{"formula": "GaAlN2", "sg": "P3m1", "xc": "optB88-vdW", "directionally averaged hole effective mass (harmonic mean) [m0]": 0.622}
{"formula": "BaNiGeO4", "sg": "P212121", "xc": "PBE+U", "net magnetic moment μ [μB/atom]": 0.00}
{"formula": "AgCuSn", "sg": "No. 139", "case": "[110] axis strained uniaxially by +1%", "xc": "r²SCAN", "a-axis length [Å]": 4.199, "cell length c [Å]": 12.58, "density [g/cc]": 8.687, "mean nearest-neighbor separation [Å]": 2.711, "minimum first-shell coordination distance d_min of Ag [Å]": 2.692, "largest Ag–ligand distance in the first coordination shell [Å]": 2.989}
{"formula": "MgZnAsCl", "case": "2D form, +0.5% in-plane biaxial strain", "xc": "HSE", "remark": "doubtful", "electron affinity χ [eV]": 3.62}
{"formula": "ordered Mg0.25Zn0.75O", "sg": "No. 38", "case": "[001] axis strained uniaxially by +0.75%", "xc": "HSE06@PBE", "theoretical band gap [eV]": 2.98, "experiment": "Mg0.25Zn0.75O (alloy, P63mc): band gap 3.83 eV (film, optical absorption)"}
{"formula": "LuNbO4", "sg": "No. 13", "xc": "GGA-PBE", "remark": "doubtful: it includes the strain energy of another functional's geometry", "formation energy per atom [eV/atom]": -3.03}
{"formula": "Pt2CuAl", "sg": "No. 123", "case": "[001] axis strained uniaxially by +1.2%", "xc": "LDA", "density of states N(E) averaged over approximately EF ± 0.2 eV [states/eV per atom]": 0.192, "⟨vF⟩ [10⁵ m/s]": 5.799, "strain energy per atom [meV per atom]": 0.956, "uniaxial stress (tension positive) [GPa]": 1.730}
{"formula": "ordered In0.5Ga0.5Se", "case": "2D form, using the InGaS2 cell parameters", "xc": "PBE+D3(BJ)", "remark": "doubtful", "valence band maximum below the vacuum level [eV]": 5.54}